Computed values

1. CaH2 (Fm-3m), +1% biaxial strain in the (001) plane, other dimensions held: DFT-HSE06 computed band gap 1.14 eV
2. PNS2Cl6 (Immm): HSE06+D3 computed band gap 2.72 eV
3. Ba2AgSbO6 (I4/m), under uniaxial strain of -1.2% in the [001] direction: HLE17 computed band gap 0.76 eV
4. 4H-SnS2 (P63mc): r2SCAN+D3(BJ) computed band gap 1.60 eV; vs experiment: band gap = 2.22 eV (4-layer polytype, optical absorption)
5. MnCu2 (Pnma): PBEsol+DMFT computed band gap 0.00 eV
6. Ga4Al2As3Sb3 (P3m1), (0001) in-plane biaxial strain of -1.5%: DFT-r2SCAN (remark: doubtful: the gap is so narrow that the bands may be crossed or inverted) computed band gap 0.06 eV
7. TiO (P-62m), -1.5% biaxial strain in the (0001) plane: r2SCAN+rVV10 computed band gap 0.00 eV
8. Li2MnSiSe4 (I-4): r2SCANh computed band gap 3.30 eV
9. CoMnS3 (P2_1/m): mBEEF computed band gap 0.00 eV
10. Sr2FeNbO6 (I4/m): AM05+U (remark: not the ground state) computed band gap 1.89 eV; vs experiment: Sr2FeNbO6 (cubic double perovskite, Fm-3m): band gap = 2.06 eV
11. zinc-blende BeS (F-43m), (111) in-plane biaxial strain of +0.75%: mBJ computed band gap 4.32 eV; vs experiment: unstrained BeS (F-43m): band gap = 5.5 eV
12. PbO2 (Fm-3m), at p = 4.5 GPa: vdW-DF2 computed band gap 0.00 eV; vs experiment: PbO2 (β, P42/mnm) at ambient pressure: optical gap = 1.7 eV
13. KBrF6 (R-3m): PBE0 computed band gap 5.81 eV
14. reidite (ZrSiO4) (I41/a), at 8 GPa: DFT-PBEsol computed band gap 4.36 eV; vs experiment: ZrSiO4 (body-centred tetragonal, I41/amd) at ambient pressure: band gap = 6.5 eV (approximate)
15. MgZn2S3 (P-3m1): DFT-HSE06 computed band gap 1.32 eV
16. InAl5P2Bi4 (Cm): HSEsol computed band gap 0.00 eV
17. VNiSi (Pnma), -3% biaxial (010) strain at constant perpendicular cell length: DFT-r2SCAN computed band gap 0.00 eV
18. akimotoite (MgSiO3) (R-3), under uniaxial strain of -4.5% in the [1-100] direction: DFT-HSE06 computed band gap 8.29 eV; vs experiment: unstrained MgSiO3 (enstatite, Pbca): band gap = 8.8 eV (300 K, normal-incidence specular reflectance)
19. Zr8Fe3Pt (C222), shear strain of +1.2% between the [001] and [010] directions: OFR2 computed band gap 0.00 eV
20. TiMnCo6 (P4/mmm), +1.5% biaxial strain in the (001) plane: DFT-r2SCAN (remark: doubtful) computed band gap 0.00 eV
21. Cd2Hg2ZnSe5 (I-4m2): SCAN (remark: doubtful: the gap is so narrow that the bands may be crossed or inverted) computed band gap 0.12 eV
22. CaAg2Se4 (I4_1/a), at p = 1 GPa: LDA+SOC computed band gap 0.00 eV
23. YPd (Cmcm): optB88-vdW computed band gap 0.00 eV
24. CsAcTe2 (P6_3/mmc): HSEsol computed band gap 2.48 eV
25. CsTlCu2I4 (I222): DD-RSH-CAM computed band gap 4.84 eV
26. Ni2W2S3Se5 (P3m1), using the Sn2W2S3Se5 cell parameters: r2SCAN+rVV10 computed band gap 0.00 eV
27. ZrTi3Se12 (Cm), +0.5% uniaxial strain along [100]: HSE06+D3 computed band gap 0.77 eV
28. Pd2CdIn5 (Amm2), at p = 2 GPa: DFT-r2SCAN computed band gap 0.00 eV
29. ZrMn2Pd9 (P4/mmm), under uniaxial strain of -1.2% in the [100] direction: DFT-PBEsol computed band gap 0.00 eV
30. GaBSi4As2 (I-4): DFT-PBEsol computed band gap 0.00 eV
31. Ir2CoPdSi2 (P3m1), (0001) in-plane biaxial strain of -3%: HSEsol computed band gap 0.00 eV
32. KNbO3 (P4mm): DFT-HSE06 computed band gap 2.95 eV